Computed values

crystal; space group; system; functional; calculated band gap [eV]; observed
Zr6C5; C2/m; -; optB86b-vdW; 0.00; -
ordered In0.2Al0.8Sb0.2As0.8; R3m; -0.5% biaxial strain parallel to (11-20); HSE06; 1.37; -
V2Pd3; I4/mmm; -; PBEsol; 0.00; -
Al4SiC4; P6_3mc; -; LDA; 1.16; band gap 2.4 eV (hexagonal, single crystal, UV-Vis-NIR transmittance)
Zr3IrRh2Zn3; P-62m; -; r2SCAN+rVV10; 0.00; -
Bi2S2Te; C2/m; -; PBE0; 2.28; -
wurtzite BN; -; -4.5% [11-20] uniaxial strain, lateral dimensions fixed; PBEsol; 4.44; unstrained BN (phase not stated): band gap 6.4 eV (300 K, indirect)
Ba2LaBiO6; C2/m; -3% strain applied along the [010] axis; HSE06; 3.66; unstrained Ba2LaBiO6 (monoclinic double perovskite, C2/m): optical gap 1.77 eV (powder, diffuse reflectance)
KTaO3; Pm-3m; -; HISS+SOC; 4.15; band gap 3.57 eV (cubic perovskite, electroreflectance)
V4SnB2Se; P-6m2; cell parameters taken from V4SnC2Se; HSE06; 0.00; -
Ba2Se2S; Cmc2_1; -; r2SCAN; 2.12; -
CaLaNi2Si4; Amm2; +2% biaxial strain parallel to (100); HSE06; 0.00; -
NaCuS; P6_3/mmc; -; WC; 0.55; -
FrNa2AsSe4; I-42m; cell parameters taken from FrNa2AsS4; LDA; 0.91; -
Ga2Al; C2/m; -; MS0; 0.00; -
Ba2PtCuSb2; P-6m2; -; mBEEF; 0.00; -
GaAlN2; R3m; -; GW (G0W0 from r2SCAN); 4.35; -
AuCu; I4_1/amd; -; HSE06; 0.00; -
CrTe2; Pa-3; -; HISS; 0.00; -
ZnIn3AsTe4; P1; -; HSE06; 1.45; -
Sc3Co2Ga; P4/mmm; -; PBEsol+DMFT; 0.00; -
Sn6SiO8; F-43m; pressure: 7.5 GPa; HISS; 1.65; -
Ag2TeI6; R-3; -; LDA; 1.25; -
BaScAgS2Se; Cmcm; pressure: 2 GPa; r2SCAN+D3(BJ)-ATM+SOC; 1.31; -